| compound | space group | case | theory | remark | result | experimental value |
|---|---|---|---|---|---|---|
| orthorhombic LaMnO3 | No. 62 | - | r²SCAN | - | largest atomic moment 3.40 μB; magnetisation 0.78 T; size of the spin polarisation at Fermi level 100 %; lead of parallel spins over the best other order 25 meV per magnetic atom | ordered moment 3.7 μB (orthorhombic, for Mn, 4.2 K) |
| TlYZrS6 | C2/m | - | r²SCAN+rVV10 | - | energy of formation -1.4 eV/atom | - |
| rhombohedral Ho3InO6 | No. 146 | - | HSE06 | 4f levels left out | calculated band gap 5.1 eV | - |
| CdMn2O4 | I41/a | - | r²SCAN | - | largest atomic moment 3.25 μB; magnetisation 0.00 T; lead of parallel spins over the best other order -11 meV per magnetic atom | - |
| Li2BaTiO4 | Ama2 | - | r²SCAN | - | electronic permittivity by r2SCAN 3.47 | - |
| BaIr2Ge2 | I4/mmm | no spin | r²SCAN | - | bulk modulus 78 GPa | - |
| orthorhombic BaSc2Se4 | No. 63 | - | r²SCAN | - | bulk modulus 60 GPa | - |
| rhombohedral LaPt5Sb | No. 166 | - | r²SCAN | - | net moment 0.0 μB/atom | - |
| Li2ZnAl2S5 | P21 | - | r²SCANh | - | volume 20 Å³/atom | - |
| orthorhombic Ca2ZnSb2 | No. 72 | - | PBE | - | net moment 0.0 μB/atom | - |
| KYbF3 | Pnma | - | PBE | - | net moment 0.0 μB/atom | - |
| orthorhombic Tl2Cu2SnSe4 | No. 42 | - | r²SCAN+rVV10 | the crystal is unstable | energy to give off solid Se 0.43 eV per Se atom | - |
| Zr6Rh16Si7 | Fm-3m | - | r²SCAN | - | energy of formation -1.0 eV/atom | - |
| monoclinic Sc2B3C7 | No. 6 | - | PBE | - | density 3.08 g/cm³; energy above competing phases 113 meV/atom; cohesive energy 7.08 eV/atom; states at Fermi level 0.19 per eV per atom | - |
| cubic La2MnAl | No. 225 | - | r²SCAN | - | largest atomic moment 4.50 μB; magnetisation 0.00 T; size of the spin polarisation at Fermi level 0.0 %; lead of parallel spins over the best other order -9.7 meV per magnetic atom | - |
| orthorhombic BiMnO3 | No. 62 | - | HSE06 | - | calculated least direct gap 2.87 eV; density 8.53 g/cm³ | BiMnO3 (monoclinic distorted perovskite, C2/c): band gap 0.9 eV (powder, soft X-ray emission and absorption); BiMnO3 (perovskite): density 8.43 g/cm³ (from unit-cell volume) |
| FeThI5Br | P1 | - | r²SCAN+U | - | volume 46 Å³/atom | - |
| orthorhombic LiInGeO4 | No. 74 | - | HSE06 | - | calculated band gap 4.1 eV | - |
| D03 Fe3Ni | - | - | PBE | - | largest atomic moment 2.74 μB; magnetisation 2.16 T; size of the spin polarisation at Fermi level 70 %; lead of parallel spins over the best other order 106 meV per magnetic atom | - |
| triclinic (As4S5)(As4S4Cl2) | No. 1 | - | r²SCAN+D4 | - | volume 29 Å³/atom | - |
| monoclinic EuSbO4 | No. 13 | - | r²SCAN | - | energy of formation -2.3 eV/atom | - |
| tetragonal NaPdGe | No. 121 | - | r²SCAN | - | net moment 0.0 μB/atom | - |
| monoclinic NaCrF4 | No. 14 | - | r²SCAN+U | - | energy of formation -3.1 eV/atom | - |
| Cs2NaCeF6 | R-3m | - | r²SCAN+U | the magnetic order is undecided | largest atomic moment 0.93 μB; magnetisation 0.06 T; lead of parallel spins over the best other order 0.0 meV per magnetic atom | - |